{"compound": "hexagonal Hg1 P2", "space_group": "P6₃/mmc", "method": "BEEF-vdW", "remark": "doubtful: it relaxed to a cell whose proportions differ from the given one's by over 8%; without LO-TO splitting", "ω_max(Γ) [cm⁻¹]": 517}
{"compound": "rhombohedral Hf3 N4", "space_group": "R3̄m", "method": "DFT (r2SCAN)", "density ρ [g/cm³]": 11.80, "average distance from each atom to its closest neighbor [Å]": 2.123, "unit cell dimension a [Å]": 3.386, "unit-cell parameter c [Å]": 25.14, "minimum Hf–neighbor distance d_min [Å]": 2.024, "expt.": "Hf3 N4 (cubic (c-Hf3 N4), I-43d): density = 13.06 g/cm³"}
{"compound": "orthorhombic Bi1 O4 P1", "space_group": "Cmcm", "method": "DFT (PBEsol)", "remark": "without LO-TO splitting", "ω_max(Γ) [cm⁻¹]": 1027, "expt.": "Bi1 O4 P1 (P21/c): highest zone-centre phonon = 1076 cm⁻¹ (FTIR of powder)"}
{"compound": "Ta2V3Ge", "space_group": "R-3m", "method": "PBEsol+DMFT", "long-time d-shell moment in the paramagnet (maximum over sites) [μB]": 0.253, "max. d-shell μ_inst [μB]": 1.853, "quasiparticle mass enhancement": 1.197}